DFT results

alpha-MoO3 (space group Pnma) was studied in rVV10, where its volume equals 13 Å³ per atom. Experiment gives it a volume of 12.68 Å³/atom (diffraction).
Within LDA, HfReS3Se (space group P3m1, #156) is found to have a computed band gap of 0.0 eV.
Within rev-vdW-DF2, rock-salt vanadium carbide (+2% equibiaxial strain in (001), other strain components zero) (remark: without LO-TO splitting) is found to have a top optical phonon of 550 cm⁻¹.
HfZrN (space group Pm, #6) ((001) biaxial strain, ε = -1.5%) was studied in PBEsol, where its density of states within about 0.4 eV of the Fermi level equals 0.479 states/eV per atom, its energy relative to the unstrained cell equals 4.506 meV/atom and its mean in-plane stress, positive in tension equals -2.274 GPa.
Within MACE-MPA-0 (machine-learned potential), IrPdSi2 (space group Pmc21) is found to have a bulk modulus of 170 GPa.
In2SbBr (space group P-6m2, #187) (at p = 3 GPa) was studied in PBE+D3(BJ), where its density equals 7.038 g/cm³, its mean distance to the nearest neighbour equals 3.002 Å, its shortest distance from Sb to its first shell of neighbours equals 3.146 Å, its longest distance from Sb to its first shell of neighbours equals 3.146 Å and its change in volume equals -37.65 %.
AuPSSe (space group R3m, #160) (at p = 3 GPa) was studied in SevenNet-l3i5 (machine-learned potential), where its volume equals 22 Å³ per atom.
HfZr2N3 (space group P-3m1, #164) was studied in PET-OMat-S (machine-learned potential) (remark: without LO-TO splitting), where its top optical phonon equals 508 cm⁻¹.
Within PET-OMat-S (machine-learned potential), Cd2SSe (space group P-4m2, #115) (remark: without LO-TO splitting) is found to have a top optical phonon of 236 cm⁻¹.
YNi3Sn2 (space group P-62m) was studied in PBE, where its largest spin moment on one atom equals 0.000 μB.
Within optB88-vdW, HfZrCN (space group P3m1, #156) (uniaxial strain ∥ [1-100]: -1.2%) is found to have a density of states within about 0.2 eV of the Fermi level of 0.307 states/eV per atom, a mean Fermi velocity of 5.216 10⁵ m/s, an energy relative to the unstrained cell of 2.368 meV/atom and a uniaxial stress, positive in tension of -5.053 GPa.
NbMo3S8 (space group Pmm2, #25) (sheared by +1.5% between the [100] and [001] axes) was studied in PBE+D3(BJ), where its density of states within about 0.4 eV of the Fermi level equals 0.241 states/eV per atom, its energy relative to the unstrained cell equals 0.975 meV/atom and its shear stress equals 1.216 GPa.
NaYCdN2 (space group P-4m2, #115) was studied in PET-MAD-S 1.6 (machine-learned potential), where its lowest optical phonon at the zone centre (negative if imaginary) equals -25.82 cm⁻¹.
CdI2-type hafnium disulfide was studied in r²SCAN+SOC, where its computed band gap equals 1.2 eV. Measurements on HfS2 (P-3m1) find a band gap of 1.9 eV.
As2IrCoO6 (space group P4mm, #99) was studied in LDA, where its net moment equals 0.2 μB per atom.
Within BLYP, Mg2ZnO3 (space group P-3m1, #164) (+2% equibiaxial strain in (0001), other strain components zero) (remark: doubtful) is found to have a hole mass (harmonic mean over directions) of 1.849 m_e.